Bi3 Cl2 I1 S1 in C2/m by r2SCAN+rVV10 -> volume 32.8 Å³/atom
NaLi2Cl3 in Cmc21 by PBEsol -> volume 22.5 Å³/atom
lutetium sesquitelluride in Fddd by r2SCAN+rVV10 -> volume 32.5 Å³/atom
silver tetrabromomercurate(II) in I-4 by r2SCAN -> volume 31.8 Å³/atom
Bi1 H1 Hf1 in P4/nmm by rev-vdW-DF2 -> volume 18.4 Å³/atom
Pt2 Tl1 in P63/mmc by r2SCAN -> volume 17.7 Å³/atom
Lu2ON in R-3m by r2SCAN -> volume 12.9 Å³/atom
RbLa2CuTe2S2 in Cmcm by r2SCAN -> volume 31.1 Å³/atom
α-magnesium diphosphate in P21/c by r2SCAN -> volume 10.9 Å³/atom; vs experiment: volume 10.84 Å³/atom (diffraction)
NaSbTeO6 in Imma by r2SCAN -> volume 14.6 Å³/atom
copper antimony diselenide in F-43m by r2SCAN -> volume 24.5 Å³/atom
USi3 in Pm-3m by PBE -> volume 16.3 Å³/atom; vs experiment: volume 16.36 Å³/atom (diffraction)
Ge1 H1 Rh1 Sc1 in P4/nmm by r2SCAN -> volume 13.4 Å³/atom
Cl3 Se1 Zr1 in P2/c by r2SCAN+D4 -> volume 27.8 Å³/atom
Ge1 Ir6 P2 in Immm by r2SCAN -> volume 14.7 Å³/atom
SrHfP2 in R-3m by r2SCAN -> volume 22.7 Å³/atom